Simulation summary

According to r²SCAN, CoNiGe2Si2 in R3m has a lattice parameter a of 3.865 Å, a cell parameter along the c axis of 19.12 Å, a mass density of 6.426 g/cm3, a mean distance to the closest neighbouring atom of 2.314 Å, a minimum first-shell distance around Si of 2.250 Å and a longest center-to-vertex distance in the Si coordination polyhedron of 2.374 Å. At the r²SCAN level, La6As2SbBi3 in C2/m shows a lattice parameter a of 20.00 Å, a b-axis lattice constant of 4.577 Å, a cell parameter along the c axis of 9.196 Å, a mass density of 7.027 g/cm3, a mean distance to the closest neighbouring atom of 3.182 Å and a lattice angle β of the conventional cell of 103.5 degrees. As measured, PbO2 (Pbcn) has a = 4.948, b = 5.951, c = 5.497 Å (diffraction, on the paper's own axes) and a density of 9530 kg/m³, or 9.53 g/cm³ (α). According to r²SCAN, α-PbO2 has a lattice parameter a of 5.057 Å, a b-axis lattice constant of 5.956 Å, a cell parameter along the c axis of 5.489 Å, a mass density of 9.610 g/cm3, a mean distance to the closest neighbouring atom of 2.140 Å and a minimum first-shell distance around O of 2.140 Å. According to r²SCAN, Pb2RuTaO6 in P4/mmm (+2% biaxial strain in the (110) plane) has a lattice parameter a of 4.025 Å, a cell parameter along the c axis of 8.182 Å, a mass density of 9.932 g/cm3, a mean distance to the closest neighbouring atom of 2.140 Å, a minimum first-shell distance around Pb of 2.683 Å and a longest center-to-vertex distance in the Pb coordination polyhedron of 3.069 Å.